Formula, Space group, Theory, Result, experimental value
ZnSnO2, P4mm, rev-vdW-DF2, D_calc 5.197 g cm⁻³; mean nearest-neighbor separation 2.072 Å; length of lattice vector a 3.882 Å; lattice parameter c 4.582 Å; avg. NN distance at the Zn site (4 neighbors) 2.017 Å, -
MgO, P63mc, DFT-PBE, D_calc 2.740 g cm⁻³; mean nearest-neighbor separation 1.992 Å; length of lattice vector a 3.270 Å; lattice parameter c 15.83 Å; avg. NN distance at the O site (4 neighbors) 1.995 Å, "MgO (magnesia, Fm-3m): density 3.58 g/cm³"
Fe2PtCo9, P4/mmm, DFT (LDA), D_calc 11.02 g cm⁻³; mean nearest-neighbor separation 2.425 Å; length of lattice vector a 3.483 Å; lattice parameter c 10.40 Å; avg. NN distance at the Co site (12 neighbors) 2.459 Å, -
Li4AlGa3O8, P-3m1, DFT-PBE, D_calc 3.733 g cm⁻³; mean nearest-neighbor separation 1.831 Å; length of lattice vector a 2.998 Å; lattice parameter c 22.40 Å; avg. NN distance at the Li site (2 neighbors) 1.770 Å, -
Pd5CuSn2, Pmm2, DFT-PBEsol, D_calc 11.24 g cm⁻³; mean nearest-neighbor separation 2.727 Å; length of lattice vector a 4.562 Å; unit-cell parameter b 5.703 Å; lattice parameter c 4.729 Å; avg. NN distance at the Pd site (12 neighbors) 2.797 Å, -
Cd2ZrHfO6, P4/mmm, DFT-PBEsol, D_calc 7.251 g cm⁻³; mean nearest-neighbor separation 2.198 Å; length of lattice vector a 4.073 Å; lattice parameter c 8.151 Å; avg. NN distance at the Hf site (6 neighbors) 2.032 Å, -
ScPb2TaS6, Fm-3m, DFT-PBEsol, D_calc 6.098 g cm⁻³; mean nearest-neighbor separation 2.599 Å; length of lattice vector a 9.680 Å; avg. NN distance at the S site (2 neighbors) 2.420 Å, -
As2O2BrI, P4mm, PBE+D3(BJ), D_calc 5.712 g cm⁻³; mean nearest-neighbor separation 2.437 Å; length of lattice vector a 3.634 Å; lattice parameter c 8.558 Å; avg. NN distance at the As site (4 neighbors) 2.129 Å, -
rutile HfO2, -, DFT-PBEsol, D_calc 9.335 g cm⁻³; mean nearest-neighbor separation 2.084 Å; length of lattice vector a 4.830 Å; lattice parameter c 3.210 Å; avg. NN distance at the Hf site (6 neighbors) 2.085 Å, HfO2 (phase not stated): density 10.1 g/cm³
InN, P-6m2, DFT-PBEsol, D_calc 8.201 g cm⁻³; mean nearest-neighbor separation 2.360 Å; length of lattice vector a 3.216 Å; lattice parameter c 2.912 Å; minimum distance from In to any other atom 2.360 Å, "InN (wurtzite, P63mc): density 6.88 g/cm³ (300 K)"
Ga3SbAs2, I-4m2, DFT-PBEsol, D_calc 5.407 g cm⁻³; mean nearest-neighbor separation 2.500 Å; length of lattice vector a 4.120 Å; lattice parameter c 17.39 Å; avg. NN distance at the Sb site (4 neighbors) 2.602 Å, -
tetrataenite (NiFe), -, DFT-PBE, D_calc 8.371 g cm⁻³; mean nearest-neighbor separation 2.518 Å; length of lattice vector a 2.518 Å; lattice parameter c 3.585 Å; minimum distance from Ni to any other atom 2.518 Å, "a = 2.533, c = 3.582 Å (tetrataenite, X-ray diffraction); NiFe (tetrataenite, P4/mmm): density 8.275 g/cm³ (calculated from cell)"
SnZn3O4, Imm2, DFT-PBEsol, D_calc 5.935 g cm⁻³; mean nearest-neighbor separation 1.973 Å; length of lattice vector a 3.739 Å; unit-cell parameter b 7.767 Å; lattice parameter c 7.300 Å; avg. NN distance at the Sn site (5 neighbors) 2.281 Å, -
K2PdC2, P-3m1, DFT-PBEsol, D_calc 2.953 g cm⁻³; mean nearest-neighbor separation 2.098 Å; length of lattice vector a 5.092 Å; lattice parameter c 5.226 Å; avg. NN distance at the K site (12 neighbors) 3.360 Å, "a = 5.106 Å (298 K, neutron powder diffraction)"
BC8 Ge, -, DFT-PBEsol, D_calc 5.750 g cm⁻³; mean nearest-neighbor separation 2.456 Å; length of lattice vector a 6.949 Å; minimum distance from Ge to any other atom 2.456 Å, "density 5846 kg/m³, or 5.846 g/cm³ (δ, cubic, metastable, decompressed from high pressure), a = 6.932 Å"
KVTe2, R3m, DFT-PBEsol, D_calc 5.067 g cm⁻³; mean nearest-neighbor separation 2.925 Å; length of lattice vector a 4.041 Å; lattice parameter c 24.00 Å; avg. NN distance at the Te site (3 neighbors) 2.759 Å, -
MoSSe, P-6m2, PBE+D3(BJ), D_calc 6.223 g cm⁻³; mean nearest-neighbor separation 2.463 Å, -
AgGaSn, I4mm, DFT-PBEsol, D_calc 8.181 g cm⁻³; mean nearest-neighbor separation 2.888 Å; length of lattice vector a 3.157 Å; lattice parameter c 12.07 Å; avg. NN distance at the Ga site (12 neighbors) 3.038 Å, -
ScSn3Si4, Pm-3m, DFT-PBE, D_calc 4.776 g cm⁻³; mean nearest-neighbor separation 2.815 Å; length of lattice vector a 5.630 Å; avg. NN distance at the Si site (6 neighbors) 2.815 Å, -
tetragonal BaTiO3, -, DFT-PBEsol, D_calc 6.072 g cm⁻³; mean nearest-neighbor separation 2.086 Å; length of lattice vector a 3.963 Å; lattice parameter c 4.062 Å, "density 6 g/cm³ (300 K), a = 3.992, c = 4.036 Å (ferroelectric tetragonal perovskite, 300 K)"
Cs2TaBiS6, Fm-3m, DFT-PBE, D_calc 4.901 g cm⁻³; mean nearest-neighbor separation 2.727 Å; length of lattice vector a 10.47 Å; avg. NN distance at the Bi site (6 neighbors) 2.801 Å, -
TiSn3Te8, R-3m, DFT-r2SCAN, D_calc 6.025 g cm⁻³; mean nearest-neighbor separation 2.872 Å; length of lattice vector a 8.302 Å; lattice parameter c 19.74 Å; avg. NN distance at the Te site (3 neighbors) 2.933 Å, -
CdZrH6, R-3m, DFT-PBEsol, D_calc 5.815 g cm⁻³; length of lattice vector a 3.353 Å; d_avg (H site to first-shell neighbours) 2.254 Å, -
MnNiC2O6, R-3, DFT-PBEsol, D_calc 4.151 g cm⁻³; mean nearest-neighbor separation 1.454 Å; length of lattice vector a 4.652 Å; lattice parameter c 14.96 Å; avg. NN distance at the Ni site (6 neighbors) 2.060 Å, -